DFT results

* AlZrIn₆ in P4/mmm: r²SCAN phonon contribution to the basal-plane electrical resistivity at 300 K 48.89 μΩ-cm, phonon-limited resistivity along the c axis at 300 K 24.23 μΩ-cm, dimensionless electron–phonon coupling λel-ph 0.622, electron mean free path at 300 K 5.931 nm
* MgScIrNi in F4̄3m, at the lattice parameters of MgScIrRh: revTPSS net magnetic moment μ 0.00 Bohr magnetons per atom
* Zr₂SSeTe₂ in P3m1: r2SCAN+D3(BJ) atomic volume 27.4 Å^3/atom
* NbSi₂ in Cmcm, under biaxial strain of -1.2% in the (001) plane: MACE-MPA-0 (machine-learned potential) (remark: without LO-TO splitting) ω_max(Γ) 369 cm^-1
* SrBrI in C2/m: r2SCAN+rVV10 atomic volume 41.3 Å^3/atom
* GeSi₅ in I4̄m2, at p = 1 GPa: HSE calculated Eg^dir 1.179 eV
* Mg₂RuIn in P6₃/mmc: GGA-PBEsol formation enthalpy -0.03 eV/atom
* RbAuO₂ in C2/m: HSE06+BSE median photon energy of the optical transitions 6.752 eV
* Li₂LuYSe₄ in P2/m: r2SCAN+D3(BJ) calculated Eg^dir 2.027 eV
* Sb₂S₂Te in C2/m: HSE06+D3(BJ) calculated band gap Eg 1.11 eV
* ordered ZnS₀.₂₅Se₀.₇₅ in P3m1, under biaxial strain of -1.5% in the (0001) plane: PET-OMAD-S (machine-learned potential) atomic volume 21.1 Å^3/atom
* Ca₂Li₂HfSe₅ in C2/m: r²SCAN calculated band gap Eg 0.93 eV
* CrCu₃ in Pm3̄m: GGA-PBEsol (remark: not the ground state) average DOS within approximately ±0.2 eV of the Fermi level 0.626 states/eV per atom, mean Fermi speed 3.896 10⁵ m/s, spin polarization near the Fermi level -0.47 %, highest spin magnetic moment among all atomic sites 3.340 Bohr magnetons
* ordered Sn₀.₅Ge₀.₅S₂ in Cmmm: SevenNet-0 (machine-learned potential) (remark: without LO-TO splitting) ω_max(Γ) 359 cm^-1
* LiIO3 in P63, at 10 GPa: r²SCAN unit-cell edge length a 5.272 Å, cell parameter along the c axis 4.593 Å, ρ_calc 5.462 g/cm3, average nearest-neighbor distance 1.850 Å, minimum distance from O to its nearest neighbors 1.817 Å, maximum first-shell O–neighbour separation r_max 2.001 Å; vs experimental value: LiIO3 (point group 6, P63) at ambient pressure: density 4.5 g/cm³; LiIO3 (α, P63) at ambient pressure: a = 5.481, c = 5.171 Å (single crystal)
* MgZn7S6O2 in P3m1: r²SCAN mean clamped-ion dielectric constant 5.089, direction-averaged n(0) 2.256, birefringence (ne − no) 0.046
* Mg₂TaIn in P4/mmm, at the lattice parameters of Mg₂HfIn: SOGGA11 average DOS within approximately ±0.2 eV of the Fermi level 0.483 states/eV per atom, mean Fermi speed 4.477 10⁵ m/s
* CaAl₂S₄ in I422: DFT-LDA calculated band gap Eg 3.30 eV; vs experimental value: CaAl2S4 (Fddd): optical gap 4.83 eV (at 13 K, by optical absorption, on a single crystal)
* Ag₂HgSiSe₄ in I4̄2m, shear strain of +2.25% between the [110] and [001] directions: r²SCAN average nearest-neighbor distance 2.429 Å, minimum distance from Se to its nearest neighbors 2.290 Å, maximum first-shell Se–neighbour separation r_max 2.723 Å
* Li2Ag2SeTe in P-6m2: GGA-PBEsol (remark: doubtful: the cell is unstable against strain in DFT) stiffness matrix element C11 66.97 GPa, stiffness matrix element C12 104.5 GPa, stiffness matrix element C13 28.91 GPa, stiffness matrix element C33 36.78 GPa, stiffness matrix element C44 4.75 GPa
* Cd₃ZnS₃Te in Pm, under biaxial strain of +1% in the (010) plane: r²SCAN (remark: without LO-TO splitting) ω_max(Γ) 292 cm^-1
* Ir₇Rh in Fm3̄m: MS2 formation enthalpy -0.01 eV/atom
* Mg2HgBN3 in P63/mmc: GGA-PBEsol (remark: without LO-TO splitting) ω_max(Γ) 1740 cm^-1
* gamma′-Ni₃Al, under biaxial strain of +3.6% in the (110) plane: SOGGA net magnetic moment μ 0.17 Bohr magnetons per atom; vs experimental value: unstrained Ni3Al (L12, Pm-3m): saturation moment per atom 0.0575 μB